optB86b-vdW gives the (100) surface of α-cristobalite SiO2 (space group P41212) (10.2 Å film) (remark: doubtful: it includes the strain energy of another functional's geometry) a surface energy γ of 2.09 J/m^2. Measurements on SiO2 (amorphous) find a mean surface energy of 0.259 J/m² (296 K, surface in air, HF solution calorimetry).

PBE+D3(BJ) predicts that AlBNP (space group P6̄m2) has an atomic volume of 14.1 Å^3/atom.

r2SCAN+D3(BJ)-ATM predicts that a neutral N interstitial in Hf3Ge2 (space group P4/mbm) (30-atom cell) has a N(E) within ~0.4 eV of EF of 0.449 states/eV per atom.

DFT (PBEsol) gives WSiC₂ (space group P6₃mc) a unit cell dimension a of 3.089 Å and a length of lattice vector c of 11.19 Å.

DFT (PBEsol) predicts that the point defect C_N (next to 1 Ge) in MgGeN₂ (space group P3m1) ((0001) biaxial strain ε∥ = +1.6% (ordered-cell indexing), 1 of 18 sublattice sites) has a calculated energy separation between the highest filled and lowest empty states of 0.000 eV.

r2SCAN meta-GGA predicts that the (010) face of PdNiSi₂ (space group Pmn2₁) (10.7-Å-thick slab) has a N(E) within ~0.2 eV of EF of 0.305 states/eV per atom.

r2SCAN meta-GGA gives Ca₃MgF₈ (space group Pm3̄m) (remark: doubtful: it includes the strain energy of another functional's geometry) an energy of mixing ΔE_mix (reference states: CaF₂ and MgF₂, both in space group Fm3̄m) of 33.07 meV per atom.

HSE06@PBE predicts that the (110) surface of K2NaAlF6 (space group Fm-3m) (5.7 Å film) has an EA of 1.72 eV.

DFT (PBE) gives Ta substituting for Mo in WMoO6 (space group P4mm) (1 in 4) a unit cell dimension a of 5.367 Å, a length of lattice vector c of 4.038 Å, a mean dopant-site bond length (CN = 5) of 1.942 Å and a change in cell volume per atom of 0.633 %.

vdW-DF-cx predicts that the (112̄0) face of ScInO₃ (space group R3c) (5.4-Å-thick slab) has an ionization potential (IP) of 5.90 eV.

DFT (PBEsol) predicts that the point defect V_Na (q = 0) (next to 1 Br and 5 Cl) in Na₆Cl₅Br (space group C2/m) (36-site supercell, all Δμ = 0 relative to the elemental phases) has a ΔEf of 4.77 eV.

PBE+D3(BJ) gives a nanosheet of ordered Ge₀.₅Si₀.₅P (space group Cm) (1 layer thick) an ionization potential (IP) of 5.68 eV.

r2SCAN meta-GGA predicts that RuNi (space group P4/mmm) has a N(E) within ~0.2 eV of EF of 1.217 states/eV per atom and a Fermi-surface average of vF of 4.101 10⁵ m/s.

HSE06+D3(BJ) predicts that the point defect V_Te (q = 0) (site 4 of 5) in Sb₆SeTe₈ (space group Cm) (calculated in a cell of 30 atoms) has a calculated largest energy gap near the Fermi level of 0.496 eV and a calculated energy separation between the highest filled and lowest empty states of 0.496 eV.

DFT (PBE) predicts that the (0001) face of C40 WSi₂ (8.9-Å-thick slab) has a workfunction of 4.33 eV. Experimentally, WSi2 (I4/mmm) has a work function of 4.62 eV.

TPSS gives a neutral Fe vacancy in FePtNi6 (space group P4/mmm) (32-atom cell) a N(E) within ~0.4 eV of EF of 1.208 states/eV per atom, a spin polarization ratio near the Fermi energy of -55.45 %, a total spin moment per cell of 25.26 Bohr magnetons and a maximum local spin moment of 2.900 Bohr magnetons.

DFT (PBEsol) predicts that the (112̄0) face of ScTlSe₂ (space group R3̄m) (5.9-Å-thick slab) has a calculated smallest direct gap of 0.837 eV.

MACE-MPA-0 (machine-learned potential) predicts that the point defect W_Al (q = 0) in TaNb₂W₄Al (space group P4/mmm) (32-site supercell, all Δμ = 0 relative to the elemental phases) has a ΔEf of -0.82 eV.

DFT-LDA predicts that diamond cubic Si (space group Fd-3m) has an atomic volume of 19.6 Å^3/atom. In the lab, it shows a volume of 20.02 Å³/atom (diffraction).

revPBE gives bcc V a N(E) within ~0.2 eV of EF of 1.708 states/eV per atom and a Fermi-surface average of vF of 4.079 10⁵ m/s.

DFT (PBEsol) predicts that the point defect Hᵢ (q = 0) in ordered Ba₀.₇₅Sr₀.₂₅Si₂ (space group R32) (24-site supercell, all Δμ = 0 relative to the elemental phases) has a ΔEf of 0.08 eV.

DFT (PBEsol) gives the point defect V_Te (q = 0) in wurtzite ZnTe (space group P6₃mc) (calculated in a cell of 36 atoms) an average outward displacement of the defect's nearest neighbors of -0.126 Å and a largest host-atom relaxation distance of 1.189 Å.

DFT (PBE) predicts that SnPtSSe₃ (space group C2/m) has a directionally averaged hole effective mass (harmonic mean) of 0.313 m₀.

SevenNet-0 (machine-learned potential) predicts that CoCu (space group P6₃/mmc) has a polycrystalline shear modulus in the Voigt-Reuss-Hill approximation of 48.62 GPa, an aggregate Young's modulus Y (VRH) of 131.4 GPa, an elastic stiffness coefficient c11 of 228.7 GPa, an elastic stiffness coefficient c12 of 134.0 GPa, an elastic stiffness coefficient c13 of 87.42 GPa and an elastic stiffness coefficient c33 of 247.3 GPa.